Crystal	Space group	Case	Method	Remark	Result	lab value
Fe2MgBa3O9	No. 164	-	DFT (PBEsol)	-	volume 12 Å³/atom	-
ScAl2B5N8	P3m1	-	HSE06+D3(BJ)	-	volume 10 Å³/atom	-
La4PTe3	No. 139	-	DFT (PBEsol)	-	density of states within about 0.2 eV of the Fermi level 0.550 states/eV per atom; energy relative to the Cmmm structure 40.97 meV/atom	-
PtLaSbO6	No. 149	-	HSE06 hybrid DFT	-	lattice constant a 5.260 Å; lattice constant c 5.201 Å; density 7.352 g/cm³; mean distance to the nearest neighbour 2.044 Å	-
SnGe5Se5Te	No. 156	-	PET-MAD-S 1.6 (machine-learned potential)	-	elastic constant C44 31.33 GPa; Poisson's ratio (Hill average) 0.221; longitudinal speed of sound in a polycrystal 3.214 km/s; transverse speed of sound in a polycrystal 1.924 km/s; elastic Debye temperature 216.1 K	-
B1 uranium arsenide	-	-	MACE-MPA-0 (machine-learned potential)	-	formation energy -0.7 eV/atom	formation enthalpy = -234.3 kJ/mol (298.15 K, National Bureau of Standards selected thermochemical value)
AlB3P3As	No. 8	-	vdW-DF-C09	-	hole mass (harmonic mean over directions) 0.345 m_e	-
Ir3Ca2As4	No. 99	+1.5% uniaxial strain along [001]	DFT-LDA	doubtful	density of states within about 0.2 eV of the Fermi level 0.405 states/eV per atom	-
monoclinic HfO2	P21/c	-	PET-OMAD-S (machine-learned potential)	-	volume 11 Å³/atom	volume = 11.53 Å³/atom (diffraction)
hexagonal magnesium diboride	-	-	vdW-DF3-opt2	without LO-TO splitting	highest zone-center phonon 684 cm-1	-
C4Cl3CoO4Ge	No. 146	at 2 GPa	r²SCAN+D3(BJ)	-	electron effective mass 1.92 m_e	-
distrontium iridium tetroxide (Sr2IrO4)	No. 123	-	HLE16	-	magnetic moment 0.0 μB/atom	Sr2IrO4 (I41/acd): saturation moment per atom = 0.0071 μB (polycrystal, 5 K, weak ferromagnet, moment at 70 kOe, vibrating sample magnetometer)
Ba3V2O8	R-3m	+0.5% uniaxial strain along [1-100]	HSE06 hybrid DFT	-	computed smallest direct gap 5.505 eV; median energy of the optical transitions 9.370 eV	unstrained Ba3V2O8 (R-3m): band gap = 3.8 eV (powder, diffuse reflectance)
Ga2AgTa	No. 123	-	MS2	-	density of states within about 0.2 eV of the Fermi level 0.291 states/eV per atom; mean Fermi velocity 6.363 10⁵ m/s	-
As2S2Se	No. 166	-	rev-vdW-DF2	-	volume 21 Å³/atom	-
In4SeS	No. 164	-	r²SCAN+rVV10	-	density 6.176 g/cm³; mean distance to the nearest neighbour 2.838 Å; lattice constant a 3.946 Å; lattice constant c 22.74 Å; mean distance from the In site to its first shell of neighbours 2.990 Å	-
Fe6InGaB	P-6	no spin	BEEF-vdW	-	volume 12 Å³/atom	-
Zn2NiSc3	No. 164	at 6 GPa	r2SCAN meta-GGA	-	change in volume -5.606 %	-
C7H5F2NO	No. 4	-	r²SCAN+D3(BJ)	-	lowest optical phonon at the zone centre (negative if imaginary) 50.09 cm⁻¹	-
Ag2SbOF5	No. 44	-	SOGGA	-	computed smallest direct gap 1.090 eV	-
VTaSi	No. 129	-	r2SCAN meta-GGA	-	elastic constant C33 434.9 GPa; elastic constant C44 126.2 GPa; Poisson's ratio (Hill average) 0.364	-
Co8AgNiPt2	No. 10	+1% uniaxial strain along [010]	DFT (PBEsol)	-	density of states within about 0.4 eV of the Fermi level 1.091 states/eV per atom; spin polarisation near the Fermi level -64.38 %; largest spin moment on one atom 1.770 μB; energy relative to the unstrained cell 0.508 meV/atom; uniaxial stress, positive in tension 1.316 GPa	-
NbKS3	No. 38	-	DFT (PBEsol)	-	volume 23 Å³/atom	-
UH2O4	Cmce	+1% biaxial strain in the (100) plane	r2SCAN meta-GGA	-	hole mass (harmonic mean over directions) 1.878 m_e; energy relative to the unstrained cell 0.657 meV/atom; mean in-plane stress, positive in tension 0.950 GPa	-